Q: What does r2SCAN give for Ba₂BiNbO₆ (R-3, #148)?
A: The heat of formation is -2.69 eV/atom.

Task: estimate the r²SCAN+rVV10 result for thoria (Fm-3m, #225).
Answer: heat of formation -4.25 eV/atom
As measured, ThO2 (Fm-3m) has a formation enthalpy of -1227 kJ/mol (cubic).

Q: What does r2SCAN give for AsAuCa (P6₃/mmc, #194)?
A: The heat of formation is -1.00 eV/atom.

Task: estimate the r²SCAN+rVV10 result for La₃LiO₁₂Ti₄ (Cm, #8).
Answer: heat of formation -3.51 eV/atom

Task: estimate the r2SCAN result for Mg₃S₂Se (P-3m1, #164).
Answer: heat of formation -1.60 eV/atom

Q: What does r2SCAN give for B₄NaTa (P6/mmm, #191)?
A: The heat of formation is -0.44 eV/atom.

Task: estimate the r²SCAN+rVV10 result for wittichenite (BiCu₃S₃).
Answer: heat of formation -0.29 eV/atom
Experimentally, it has a formation enthalpy of -0.3108 eV/atom (powder, 298 K, EMF with solid electrolyte).

Q: What does r2SCAN give for rocksalt scandium arsenide (Fm-3m, #225)?
A: The heat of formation is -1.59 eV/atom.
Experiment gives it a formation enthalpy of -268 kJ/mol (298 K).

Task: estimate the r2SCAN result for As₃Ga₅Se₃ (Cm, #8).
Answer: heat of formation -0.55 eV/atom

Task: estimate the r2SCAN result for GeS₃Y₄ (R-3m, #166).
Answer: heat of formation -1.98 eV/atom

Q: What does r²SCAN+rVV10 give for ordered ZnSe₀.₇₅S₀.₂₅ (Pmn2₁, #31)?
A: The heat of formation is -0.86 eV/atom.

Q: What does HSEsol give for thallium(I) trithiocarbonate (C2/c, #15)?
A: The heat of formation is -0.07 eV/atom.
As measured, Tl2CS3 (phase not stated) has a formation enthalpy of -87.9 kJ/mol, or -0.152 eV/atom (298 K).